Simulation summary

At the r2SCAN+D3(BJ) level, C8H6S2 in P2_1/c, monoclinic (under uniaxial strain of +1.5% in the [001] direction) shows an atomic volume of 11.5 Å^3/atom. As measured, unstrained C8H6S2 (P21/c) has a volume of 11.85 Å³/atom (173 K, diffraction).
At the rMS-RPBEl level, Au1 In1 in Pnma, orthorhombic (under uniaxial strain of +1.2% in the [100] direction) shows an average DOS within approximately ±0.2 eV of the Fermi level of 0.287 states/eV per atom.
According to WC, Ba1 Cr1 O6 P1 in P312, trigonal has a highest spin moment of any atom of 1.022 Bohr magnetons.
According to DFT-PBEsol, Ru2CoPtNi2 in P4mm has a min. optical phonon freq. at Γ (imag. as negative) of 90.05 cm^-1.